Q: What does LDA give for MnCrGe2 [Fm-3m]?
A: The largest spin moment on one atom is 1.413 μB.

Q: What does PBE0@PBE give for antifluorite K2ReCl6 [Fm-3m] (remark: not the ground state)?
A: The largest spin moment on one atom is 2.202 μB.
Measurements on it find an ordered moment of 2.7 μB (for Re, neutron diffraction).

Task: estimate the PBE result for C3Cr17Y2 [R-3m].
Answer: largest spin moment on one atom 0.000 μB

Task: estimate the r2SCANh result for CuMnO2 [P-1].
Answer: largest spin moment on one atom 3.758 μB
Experimentally, it has an ordered moment of 3.03 μB (triclinic low-temperature crednerite (C-1 setting), for Mn, 4 K, neutron powder diffraction).

Q: What does PBE give for monoclinic CuF2 [P21/c] (-4.5% uniaxial strain along [001], other dimensions held) (remark: not the ground state)?
A: The largest spin moment on one atom is 0.730 μB.
Experimentally, unstrained CuF2 (monoclinic distorted rutile, P21/c) has an ordered moment of 0.75 μB (for Cu, neutron powder diffraction).

Task: estimate the PBEsol result for iron trichloride (FeCl3) [Pm-3m] (at 4 GPa).
Answer: largest spin moment on one atom 3.459 μB
Measurements on FeCl3 (rhombohedral) at ambient pressure find an ordered moment of 4.3 μB (for Fe, neutron diffraction).

Q: What does r²SCAN give for CsF6VZn [Imma]?
A: The largest spin moment on one atom is 1.860 μB.

Q: What does r²SCAN give for O11Se2V2 [C2/c]?
A: The largest spin moment on one atom is 0.000 μB.

Task: estimate the PBE result for FeInMg4 [Cmcm].
Answer: largest spin moment on one atom 2.350 μB

Q: What does PBE+U give for a nanosheet of Br2FeGaO2 (on the lattice of FeGaO2Cl2)?
A: The largest spin moment on one atom is 4.084 μB.

Task: estimate the HSE06 result for HfO6SrTi2 [R32] (at 1.5 GPa).
Answer: largest spin moment on one atom 0.625 μB

Task: estimate the HSE06 result for manganese gallium nitride (Mn3GaN) [Pm-3m].
Answer: largest spin moment on one atom 3.174 μB
In the lab, Mn3GaN (Pm-3m) shows an ordered moment of 2.34 μB (cubic, for Mn, 4.2 K).

Task: estimate the PBEsol result for EuZn2Ge2 [I4/mmm] (at 0.5 GPa).
Answer: largest spin moment on one atom 6.728 μB

Task: estimate the PBE result for CdCu3O8SiSn [R3m].
Answer: largest spin moment on one atom 0.595 μB

Q: What does LAK give for rutile nickelous fluoride (-1.2% biaxial strain in the (001) plane)?
A: The largest spin moment on one atom is 1.757 μB.
As measured, unstrained NiF2 (rutile, P42/mnm) has an ordered moment of 2 μB (for Ni).

Q: What does LDA give for a nanosheet of Bi2MnTe4?
A: The largest spin moment on one atom is 4.005 μB.

Q: What does PBE+U give for Cr4MnO8Zn [I-4m2]?
A: The largest spin moment on one atom is 4.560 μB.

Task: estimate the PBEsol result for MnP-type iron(III) phosphide [Pnma].
Answer: largest spin moment on one atom 0.581 μB
When FeP (Pnma) is measured, the ordered moment is 0.4 μB (for Fe, roughly, by neutron diffraction).

Task: estimate the PBE+U result for EuPRh [P213].
Answer: largest spin moment on one atom 6.710 μB

Q: What does PBE give for CoGe3Sc3 [Pnma]?
A: The largest spin moment on one atom is 0.000 μB.

Q: What does HSEsol give for S6Sn2V [P-3m1] (at 2 GPa)?
A: The largest spin moment on one atom is 1.250 μB.

Task: estimate the PBEsol result for CGaGeV [P3m1] (at 1.5 GPa) (remark: doubtful).
Answer: largest spin moment on one atom 1.343 μB

Q: What does PBE+U give for H4CuO2Cl2 [C2/m] (remark: not the ground state)?
A: The largest spin moment on one atom is 0.692 μB.

Task: estimate the LDA result for GdB6 [Pm-3m] (at 2.5 GPa).
Answer: largest spin moment on one atom 6.666 μB
Experimentally, GdB6 (Pm-3m) at ambient pressure has an ordered moment of 6.9 μB (for Gd, neutron diffraction).

Q: What does rVV10 give for nickelous iodide (NiI2) [C2/m] (-1.6% uniaxial strain along [100])?
A: The largest spin moment on one atom is 1.249 μB, the energy relative to the unstrained cell is 1.474 meV/atom and the uniaxial stress, positive in tension is -1.005 GPa.
Experimentally, unstrained NiI2 (C2/m) has an ordered moment of 1.6 μB (for Ni, 4.2 K).

Task: estimate the PBE result for Mo12NiSi3 [Pmmm].
Answer: largest spin moment on one atom 0.000 μB

Q: What does HSE06 give for CCrNZr [P4/mmm]?
A: The largest spin moment on one atom is 2.473 μB.

Task: estimate the PBE result for VHfCN [P4/mmm] (on the lattice of TiHfCN) (remark: doubtful).
Answer: largest spin moment on one atom 0.352 μB

Task: estimate the revPBE result for Mg3O4V [Pm-3m].
Answer: largest spin moment on one atom 2.495 μB

Q: What does TPSS give for Li4RuIrO6 [C2] (+1.6% biaxial strain in the (010) plane)?
A: The largest spin moment on one atom is 1.673 μB.

Q: What does r²SCAN give for iron(II) pyroborate (Fe2B2O5) [P-1]?
A: The largest spin moment on one atom is 3.670 μB.

Q: What does r²SCAN give for O5RbV2 [Pmmn]?
A: The largest spin moment on one atom is 0.395 μB.